Computed values

1. CoPd [P-6m2]: PET-OMat-S (machine-learned potential) mean atomic volume 13.4 A^3/atom
2. MgZnO2 (magnesium zinc oxide) [R3m, No. 160]: DFT (LDA) mean atomic volume 11.3 A^3/atom
3. InAlGa2S6 (indium aluminum gallium sulfide) [Cm, No. 8]: DFT (LDA) mean atomic volume 19.5 A^3/atom
4. Au-Cu-Sn compound AuCuSn8 [C222, No. 21], -1.6% uniaxial strain parallel to [010]: DFT-PBE mean atomic volume 25.4 A^3/atom
5. cubic antiperovskite Fe3ZnC, -0.8% (001) biaxial strain: DFT (LDA) mean atomic volume 10.0 A^3/atom
6. γ-silicon nitride, P = 8 GPa: PET-OMat-S (machine-learned potential) mean atomic volume 8.2 A^3/atom [measured: Si3N4 (P63/m) at ambient pressure: volume = 10.42 Å³/atom (diffraction)]
7. MnZnO2 (manganese zinc oxide) [P1, No. 1]: rigid-ion Morse (force field) (remark: doubtful) mean atomic volume 12.6 A^3/atom
8. TiPt2NiSi4 (titanium platinum nickel silicide) [Pm, No. 6], +2.25% uniaxial strain parallel to [010]: MACE-MPA-0 (machine-learned potential) mean atomic volume 14.7 A^3/atom
9. Ga2AlP2Sb [P3m1, No. 156]: DFT-PBE mean atomic volume 23.9 A^3/atom
10. AgCu3Ni2Sn2 [Pmm2], -0.75% uniaxial strain along [100]: DFT-r2SCAN mean atomic volume 14.3 A^3/atom
11. MgZn2O3 [Cm], -0.75% biaxial strain in the (001) plane: PET-OMAD-S (machine-learned potential) mean atomic volume 11.8 A^3/atom
12. W2SSe3 [P3m1, No. 156], +0.75% uniaxial strain parallel to [1-100]: r²SCAN+rVV10 mean atomic volume 20.1 A^3/atom
13. K2PdCl4 (potassium palladium(II) chloride) [I4/mmm, No. 139]: DFT-PBEsol mean atomic volume 26.1 A^3/atom [measured: K2PdCl4 (P4/mmm): volume = 28.77 Å³/atom (diffraction)]
14. WO3 (tungstic oxide) [Pm-3m, No. 221], -4.5% uniaxial strain parallel to [001]: DFT-PBEsol mean atomic volume 13.3 A^3/atom [measured: unstrained WO3 (P21/c): volume = 13.22 Å³/atom (diffraction)]
15. LaAgSeTe [R3m, No. 160]: PBE+D3(BJ) mean atomic volume 27.5 A^3/atom
16. TlGa2As3 (thallium gallium arsenide) [I-4m2, No. 119]: PET-OMat-S (machine-learned potential) mean atomic volume 26.4 A^3/atom
17. Cs2Zn3ZrF12 (cesium zinc zirconium fluoride) [R-3m, No. 166]: DFT-PBE mean atomic volume 17.8 A^3/atom
18. Mn3FeSi4 [R3]: MACE-MPA-0 (machine-learned potential) mean atomic volume 11.6 A^3/atom
19. Pt-Ni-Cu-Al compound Pt2NiCuAl5 [P3m1, No. 156]: RPBE mean atomic volume 17.1 A^3/atom
20. BaSrTi2O6 [R3m]: rigid-ion Morse (force field) (remark: doubtful) mean atomic volume 12.5 A^3/atom
21. KMgAs [P4/nmm]: DFT-r2SCAN mean atomic volume 26.7 A^3/atom
22. CaCd2P2 (calcium cadmium phosphide) [P-3m1, No. 164], P = 3 GPa: MACE-MPA-0 (machine-learned potential) mean atomic volume 21.9 A^3/atom [measured: CaCd2P2 (P-3m1) at ambient pressure: volume = 22.28 Å³/atom (diffraction)]
23. PrB6 (praseodymium hexaboride) [Pm-3m, No. 221]: DFT-r2SCAN (remark: not the ground state) mean atomic volume 10.1 A^3/atom [measured: volume = 10.00 Å³/atom (diffraction)]
24. TlNaBa2I6 (thallium sodium barium iodide) [P4/mmm, No. 123]: PET-MAD-S 1.6 (machine-learned potential) mean atomic volume 59.2 A^3/atom
25. Ac-Zn-Sn compound Ac2ZnSn [Fm-3m, No. 225]: DFT (LDA) mean atomic volume 29.9 A^3/atom
26. Tb-Fe-Zn compound Tb2Fe5Zn2 [R-3m, No. 166]: DFT-PBE mean atomic volume 15.9 A^3/atom
27. Zr2TaMoC4 (zirconium tantalum molybdenum carbide) [C2/m, No. 12], +1.5% (100) biaxial strain: DFT-r2SCAN mean atomic volume 12.0 A^3/atom
28. NaAuClBr [R3m, No. 160]: DFT-r2SCAN mean atomic volume 28.8 A^3/atom
29. FeB-type TiSi [Pnma], +2% biaxial strain in the (001) plane: PET-OMat-S (machine-learned potential) mean atomic volume 15.4 A^3/atom
30. GePbCSn [P3m1]: PET-OMat-S (machine-learned potential) mean atomic volume 23.3 A^3/atom
31. Rb2Pb2H5Br [P4/mmm, No. 123]: PBE+D3 mean atomic volume 24.0 A^3/atom
32. FeNiO2 (iron nickel oxide) [P3m1, No. 156], -2.4% (0001) biaxial strain: SevenNet-0 (machine-learned potential) mean atomic volume 9.8 A^3/atom